Computed values

crystal & symmetry & system & method & atomic volume [A^3/atom] & lab value \\
\hline
Ge3WN6 & P-6m2 & - & r2SCAN meta-GGA & 12.5 & - \\
CoNiSn & P6$_3$/mmc & - & r2SCAN meta-GGA & 13.8 & volume 12.76 Å³/atom (diffraction) \\
MnTiTe$_2$ & P$\bar{3}$m1 & - & r2SCAN+rVV10 & 23.7 & - \\
TiWS$_4$ & P6$_3$/mmc & - & r2SCAN+rVV10 & 18.4 & - \\
Zr$_2$GeO$_6$ & C2/c & - & r2SCAN meta-GGA & 10.8 & - \\
BaMo$_2$O$_6$ & Cmce & - & r2SCAN meta-GGA & 13.9 & - \\
TaF & P$\bar{1}$ & - & r2SCAN meta-GGA & 17.0 & - \\
GeSbBr8 & R-3m & - & r2SCAN+rVV10 & 35.6 & - \\
Ru$_4$AlSi$_3$ & I4/mmm & - & r2SCAN meta-GGA & 12.5 & - \\
ScMn3P3 & P-31m & - & r2SCAN+rVV10 & 18.1 & - \\
YSn4Ta3O13 & P1 & - & r2SCAN meta-GGA & 15.0 & - \\
cubic perovskite NaSbO$_3$ & - & - & r2SCAN meta-GGA & 11.9 & NaSbO3 (R-3): volume 12.92 Å³/atom (diffraction) \\
YFeInGaN4 & P1 & - & r2SCAN meta-GGA & 13.2 & - \\
Ca$_3$Mo$_9$P$_4$ & P6$_3$/mmc & - & r2SCAN meta-GGA & 18.5 & - \\
Ba$_5$NiO$_2$ & C2/m & - & r2SCAN meta-GGA & 44.9 & - \\
CaMgRh$_2$O$_5$ & P6$_3$/mmc & - & r2SCAN meta-GGA & 11.2 & - \\
Sr$_7$Cu$_4$Tc$_6$O$_{21}$ & P2/c & - & r2SCAN+U & 12.7 & - \\
Ca$_2$SBr$_2$ & R$\bar{3}$m & - & r2SCAN+rVV10 & 28.1 & - \\
LaTiAs$_2$ & R$\bar{3}$m & - & r2SCAN+rVV10 & 22.4 & - \\
LaWO$_5$ & P2$_1$/c & - & r2SCAN+rVV10 & 15.9 & - \\
Co4Ni8Zn3Ga & Pm-3m & - & r2SCAN meta-GGA & 11.4 & - \\
BaHf5Sn3 & Immm & no spin & r2SCAN meta-GGA & 25.1 & - \\
InB & Immm & - & r2SCAN meta-GGA & 17.4 & - \\
Sr$_3$VSb$_3$ & Cmce & - & r2SCAN meta-GGA & 35.6 & - \\